Q: What does DFT (PBEsol) give for alpha-cristobalite SiO2 [P41212] (+2% uniaxial strain along [001]) (remark: doubtful)?
A: The volume per atom is 15.3 A^3/atom.
Experimentally, unstrained SiO2 (P41212) has a volume of 14.27 Å³/atom (296 K, diffraction).